Calculated properties

formula	space group	case	measured	method	remark	result
Y2HfO5	Cmcm	+1.2% biaxial strain in the (001) plane	-	r²SCAN	-	electron band mass 0.54 m₀
Mg2AuGaSe4	I-42m, No. 121	-	-	PET-MAD-S 1.6 (machine-learned potential)	-	formation energy -0.91 eV atom⁻¹
TaW4MoAs6	P3m1	+1.6% uniaxial strain along [0001]	-	GGA-PBEsol	-	calculated E_gap 0.00 eV
C3H4I2O2	P21/c, No. 14	1 GPa	C3H4I2O2 (P21/c) at ambient pressure: volume 16.35 Å³/atom (130 K, diffraction)	rVV10	-	volume 15.0 Å³ per atom
BaBi2O4	R-3m, No. 166	-	-	DFT-LDA	-	mh* (harmonic average over directions) 1.335 m₀
La2Ni4GeSb3	P-4m2, No. 115	-	-	SevenNet-0 (machine-learned potential)	without LO-TO splitting	highest-frequency Γ mode without LO–TO splitting 209 1/cm
Mn2SeTe	Cm	-	-	revTPSS	-	electron band mass 1.16 m₀
NaCuSe	Cmme	-1% biaxial strain in the (001) plane	-	AM05	-	elastic strain energy 0.361 meV/atom; mean in-plane stress σ∥ (positive = tensile) -0.222 GPa
Y5O7	C2/m, No. 12	+4.5% uniaxial deformation along [010]	-	r2SCAN+SOC	-	D(E) averaged from about 0.4 eV below to about 0.4 eV above EF 0.168 states/eV per atom
Eu2H3Br	P-3m1	-	-	EV93	-	calculated E_gap 0.19 eV
InCrFCl2	P4/mmm, No. 123	++− spin pattern	-	GGA-PBEsol	-	maximum local spin moment 3.623 Bohr magnetons; E − E(FM start) 0.688 meV per Cr atom; D(E) averaged from about 0.4 eV below to about 0.4 eV above EF 0.174 states/eV per atom; DOS spin polarization near EF 36.20 %
ZrTa3Si2C6	P3m1, No. 156	-	-	HSE	-	calculated E_gap 0.00 eV
FeNi5Au2N2	I4/mmm, No. 139	-	-	HSE	-	calculated E_gap 0.00 eV
LaMoN3	P21/m, No. 11	+2% biaxial strain parallel to (001)	-	rev-vdW-DF2	-	calculated minimum direct band gap 1.452 eV
CaZrN2	I41/amd, No. 141	-	-	HSE	-	calculated minimum direct band gap 0.915 eV; mh* (harmonic average over directions) 0.430 m₀
RhPt3Pd2	P4/mmm, No. 123	-	-	r²SCAN	-	D(E) averaged from about 0.2 eV below to about 0.2 eV above EF 1.803 states/eV per atom